First-principles data

* thenardite (Na2SO4) (Fddd): LDA calculated lowest direct bandgap 5.291 eV
* TlSe-type TlInS2: optB88-vdW calculated lowest direct bandgap 0.908 eV [measured: TlInS2 (monoclinic layered, C2/c): smallest direct gap 2.28 eV (300 K, optical measurements)]
* CdSn3O4 (P4mm): HSE06@PBE calculated lowest direct bandgap 1.820 eV
* HfZrCl8 (P2): HSE06@PBE calculated lowest direct bandgap 5.260 eV
* Sn3PbS2Se2, atomically thin sheet: HSE06 calculated lowest direct bandgap 1.742 eV
* In2AlPAs2 (Imm2): r2SCAN calculated lowest direct bandgap 1.045 eV
* GaBN2 (Pmm2), at 1.5 GPa: PBE0@PBE calculated lowest direct bandgap 4.522 eV
* GaAl3N4 (P-43m), at 4 GPa: MS2 calculated lowest direct bandgap 3.748 eV [measured: Al0.75Ga0.25N (alloy, wurtzite, P63mc): band gap 5.25 eV (film, 300 K, deep-UV photoluminescence)]
* BaGaGeH (P3m1), in the unit cell of SrGaGeH: HSE06 calculated lowest direct bandgap 1.276 eV
* spinel Sn3N4 (Fd-3m): GLLB-SC calculated lowest direct bandgap 1.023 eV [measured: band gap 1.55 eV (γ, spinel)]
* InAlPSb (Pmm2): GW (G0W0@PBE) calculated lowest direct bandgap 0.524 eV
* Cd2SSe (P3m1): PBE calculated lowest direct bandgap 0.647 eV